We ran r²SCAN+D3(BJ)-ATM on rhombohedral Sr$_{3}$VAsO$_{8}$ [R3m] and found that its calculated band gap is 4.35 eV.

When orthorhombic Cu$_{2}$CdZrS$_{2}$Se$_{2}$ [Fmm2] is calculated with HSE06, the calculated band gap is 1.95 eV.

We ran LDA on B20 RuSi and found that its calculated band gap is 0.22 eV. As measured, RuSi (P213) has a band gap of 0.31 eV (activated resistivity).

When trigonal CsYBiH [P3m1] (constrained to the CsInBiH lattice) is calculated with HSE06, the calculated band gap is 2.34 eV.

We ran PBEsol on tetragonal LaInAl$_{2}$N$_{4}$ [I$\bar{4}$] (constrained to the YInAl$_{2}$N$_{4}$ lattice) and found that its calculated band gap is 1.14 eV.

When tetragonal Fr$_{3}$LaF$_{6}$ [I4/m] is calculated with HSE06, the calculated band gap is 6.99 eV.

We ran PBEsol on rhombohedral SnGe [R$\bar{3}$m] (biaxial ε$_{∥}$ = +1%, (0001) plane) and found that its calculated band gap is 0.00 eV.

When cubic Sr$_{2}$HgGe [Fm$\bar{3}$m] is calculated with MVS, the calculated band gap is 0.30 eV.

We ran PBEsol on orthorhombic Ca$_{2}$InPN$_{4}$ [Pmn2$_{1}$] and found that its calculated band gap is 0.98 eV.

When monoclinic GaY$_{2}$BP$_{4}$ [Pm] (constrained to the GaIn$_{2}$BP$_{4}$ lattice) is calculated with MGGAC, the calculated band gap is 0.54 eV.

When monoclinic InWN$_{3}$ [P2$_{1}$/m] is calculated with HSE06, the calculated band gap is 2.05 eV.

We ran r2SCAN on tetragonal Ti$_{4}$GeSi [I422] and found that its calculated band gap is 0.00 eV.

When Ti4Cr [I4/m] (-3% biaxial strain in the (001) plane) is calculated with BLYP, the calculated band gap is 0.00 eV.

We ran r2SCAN on cubic TaCo$_{3}$S$_{4}$ [P$\bar{4}$3m] (remark: not the ground state) and found that its calculated band gap is 0.00 eV.

We ran HSE12 on Pb3Hg2Se5 [R3m] and found that its calculated band gap is 1.23 eV.

When In2O3 [R3m] is calculated with DD-RSH-CAM, the calculated band gap is 2.70 eV. In experiments on In2O3 (bixbyite, Ia-3), the band gap is 2.9 eV.